DFT results

HgCr2Se4 (mercury chromium selenide) in Fd-3m, no. 227 by DFT-PBE -> volume 23.0 Å³/atom
Mo6AlGe in Pm-3 by DFT-PBE -> volume 15.3 Å³/atom
TmAg4Zn in Cmc2_1, no. 36 by DFT-r2SCAN -> volume 18.3 Å³/atom
CrF2 (chromous fluoride) in Im-3m, no. 229 by r2SCAN+U -> volume 25.9 Å³/atom [measured: CrF2 (P21/c): volume = 12.96 Å³/atom (diffraction)]
SmBi2O4I in P4/mmm, no. 123 by r2SCAN+rVV10 -> volume 18.7 Å³/atom [measured: volume = 18.60 Å³/atom (diffraction)]
NaIrGe in I-42m, no. 121 by DFT-r2SCAN -> volume 18.7 Å³/atom
NiMnO3 in Cmcm, no. 63 by r2SCAN+rVV10 -> volume 9.8 Å³/atom
Sc5MnGe3 in P6_3/mcm, no. 193 by DFT-r2SCAN -> volume 19.2 Å³/atom